DFT results

DFT (PBEsol) run on rhombohedral CoMo in R-3m, no. 166 (remark: not the ground state) finished: net magnetic moment μ = 0.14 μB/atom
DFT (LDA) run on cubic Cs2F6Ir in Fm-3m, no. 225 finished: net magnetic moment μ = 0.10 μB/atom
PET-OMat-S (machine-learned potential) run on orthorhombic Co3Mn3Ni2 in Immm, no. 71 finished: V/N = 11.5 Å3/atom
optB86b-vdW run on Ta2Mn3Al in P4/mmm, -3.6% biaxial strain in the (110) plane, other dimensions held finished: net magnetic moment μ = 0.24 μB/atom
optB86b-vdW run on triclinic C18H8B2N4O4 in P-1, no. 2, at 3 GPa (remark: doubtful) finished: me* = 2.11 m_e
hybrid DFT (HSE06) run on monoclinic ordered CrTa0.5Nb0.5C2 in P2/m, no. 10 finished: DOS near EF (about ±0.4 eV) = 0.179 states/eV per atom, spin polarization around the Fermi energy = 19.67 %, largest on-site spin moment = 2.514 Bohr magnetons
vdW-DF2 run on orthorhombic Ag2I4Mg in Cmmm, no. 65 finished: GH = 10.48 GPa, VRH Young's modulus = 27.94 GPa, VRH Poisson's ratio = 0.334, polycrystalline P-wave velocity = 2.874 km s⁻¹, isotropic aggregate VS = 1.437 km s⁻¹
r2SCAN+rVV10 run on tetragonal GeMgN4Si2 in I-4, no. 82 finished: calculated band gap = 0.00 eV
hybrid DFT (HSE06) run on monoclinic ordered Cd0.5Hg0.25Zn0.25Se in Pm, no. 6 finished: calculated band gap = 1.06 eV
rev-vdW-DF2 run on orthorhombic BiF6NO2 in Cmmm, no. 65 finished: me* = 0.90 m_e
mBJ run on KYbO2 in R-3m, on the lattice of RbYbO2 (remark: 4f levels left out) finished: calculated smallest direct gap = 6.127 eV
DFT (PBEsol) run on monoclinic O7Ti2V2 in C2/m, no. 12 finished: calculated band gap = 0.00 eV
DFT (r2SCAN) run on SnSi5C2 in Pmm2, +5.4% shear strain between [010] and [100] finished: average distance from each atom to its closest neighbor = 2.034 Å, shortest center-to-vertex distance in the C coordination polyhedron = 1.612 Å, d_max from C to its first coordination shell = 1.612 Å
HSE06+D3(BJ) run on HfNbPtS6 in P3m1 (remark: doubtful: it includes the strain energy of another functional's geometry) finished: ΔHf = -1.16 eV per atom
DFT (r2SCAN) run on monoclinic ordered Ba0.75Sr0.25PdTe in C2, no. 5, -0.75% biaxial strain in the (010) plane finished: hole eff. mass (directional harmonic avg.) = 0.453 m_e, ΔE vs. the undeformed cell = 1.015 meV atom⁻¹, mean in-plane stress σ∥ (positive = tensile) = -0.689 GPa
hybrid DFT (HSE06) run on trigonal C2TaTi3Tl2 in P3m1, no. 156 finished: calculated band gap = 0.00 eV
DFT (PBEsol) run on Y2O3 in R-3c finished: V/N = 14.3 Å3/atom; vs measured: Y2O3 (Ia-3): volume 14.91 Å³/atom (diffraction)
rev-vdW-DF2 run on tetragonal ordered YTa0.5Nb0.5Si in P-4m2, no. 115 finished: DOS near EF (about ±0.2 eV) = 1.042 states/eV per atom
hybrid DFT (HSE06) run on chalcopyrite As2GeZn finished: V/N = 22.7 Å3/atom; vs measured: volume 22.40 Å³/atom (diffraction)
revTPSS run on Ge2S3Se in Pm (remark: doubtful: the gap is so narrow that the bands may be inverted) finished: me* = 0.41 m_e
hybrid DFT (HSE06) run on rhombohedral ordered MgIn1.5Ga0.5O4 in R-3m, no. 166 finished: calculated band gap = 3.62 eV
MS2 run on CuCdAlSe3 in Cm finished: V/N = 23.6 Å3/atom
SCAN+rVV10 run on phi-AgIn2 in I4/mcm, +1.5% uniaxial strain along [001] finished: DOS near EF (about ±0.2 eV) = 0.375 states/eV per atom
DFT (PBEsol) run on cubic AgTa3 in Pm-3n, no. 223 finished: V/N = 17.4 Å3/atom